With r²SCAN+rVV10, we obtain for Mg2SeS (P-4m2) a cell volume per atom of 24.2 Å^3/atom.
Calculations on NbPd7 (C2/m) with r2SCAN yield a cell volume per atom of 15.1 Å^3/atom.
With r2SCAN, we obtain for Y2MnO4(AsO4) (No. 119) a cell volume per atom of 13.1 Å^3/atom.
Calculations on Er2Fe3Al (No. 166) with r2SCAN yield a cell volume per atom of 16.9 Å^3/atom.
Calculations on CaMnGe (P4/nmm) with r2SCAN yield a cell volume per atom of 21.4 Å^3/atom. Experimentally, it has a volume of 21.53 Å³/atom (diffraction).
Calculations on Sr3CdO4 (No. 221) with r²SCANh yield a cell volume per atom of 16.0 Å^3/atom.
Calculations on β-Sn (I41/amd) with r²SCAN+rVV10 yield a cell volume per atom of 27.1 Å^3/atom. Measurements on it find a volume of 27.05 Å³/atom (diffraction).
With r2SCAN, we obtain for SrCaPd (No. 14) a cell volume per atom of 31.8 Å^3/atom.
Calculations on baddeleyite-type NbON (P21/c) with r2SCAN yield a cell volume per atom of 10.7 Å^3/atom. Measurements on it find a volume of 10.65 Å³/atom (diffraction).
With HSE06+D3, we obtain for GeSe2 (Ibam) a cell volume per atom of 27.4 Å^3/atom.
With r2SCAN, we obtain for CsAu2Sn2 (No. 139) a cell volume per atom of 31.6 Å^3/atom.
Calculations on Ba2NiGa (Amm2) with r²SCAN+rVV10 yield a cell volume per atom of 31.1 Å^3/atom.
Calculations on Ca(BrO3)2·H2O (No. 14) with r²SCAN0 yield a cell volume per atom of 12.7 Å^3/atom.
Calculations on CdSbO3 (No. 146) with r2SCAN yield a cell volume per atom of 13.5 Å^3/atom.
With r2SCAN, we obtain for RbThF5 (Pbcm) a cell volume per atom of 16.5 Å^3/atom.
Calculations on BiNbO4 (Pnna) with HSE06+D3 yield a cell volume per atom of 13.5 Å^3/atom. In the lab, it shows a volume of 13.83 Å³/atom (diffraction).
With r2SCAN, we obtain for YTa2Os3 (No. 123) a cell volume per atom of 17.5 Å^3/atom.
Calculations on CuZn2GaS4 (No. 82) with HSE06 yield a cell volume per atom of 19.4 Å^3/atom. In the lab, CuZn2GaS4 (I-42m) shows a volume of 19.03 Å³/atom (299 K, diffraction).
With r2SCAN, we obtain for Mg2WO5 (Cmcm) a cell volume per atom of 12.0 Å^3/atom.
Calculations on TiTaSb (I4/mmm) with r2SCAN yield a cell volume per atom of 19.4 Å^3/atom.
With r2SCAN, we obtain for CaZn2Ge2 (I4/mmm) a cell volume per atom of 19.2 Å^3/atom. In the lab, it shows a volume of 19.23 Å³/atom (diffraction).
Calculations on BaGe5 (Imma) with r2SCAN yield a cell volume per atom of 23.8 Å^3/atom. In the lab, it shows a volume of 23.24 Å³/atom (293 K, diffraction).
With r2SCAN, we obtain for Ca3Bi2O (No. 63) a cell volume per atom of 26.7 Å^3/atom.
With r2SCAN, we obtain for Ba8PdAu4 (No. 166) a cell volume per atom of 44.8 Å^3/atom.
Calculations on La2GaP (Cmcm) with HSE06 yield a cell volume per atom of 28.5 Å^3/atom.
With r2SCAN, we obtain for ThFe4Al8 (I4/mmm) a cell volume per atom of 15.0 Å^3/atom.
Calculations on Sr3AsP (No. 62) with r2SCAN yield a cell volume per atom of 31.2 Å^3/atom.
Calculations on Li2ZnSiS4 (No. 82) with r²SCAN+rVV10 yield a cell volume per atom of 19.1 Å^3/atom.
With r2SCAN, we obtain for CaIrF6 (No. 148) a cell volume per atom of 14.9 Å^3/atom.
With r2SCAN, we obtain for SrGe2O5 (No. 64) a cell volume per atom of 11.4 Å^3/atom.
With r2SCAN, we obtain for ReIr (No. 187) a cell volume per atom of 14.3 Å^3/atom.
With HSE06, we obtain for Ca3Nb4O12F2 (No. 166) a cell volume per atom of 13.4 Å^3/atom. In the lab, Ca3Nb4O12F2 (P4332) shows a volume of 13.59 Å³/atom (diffraction).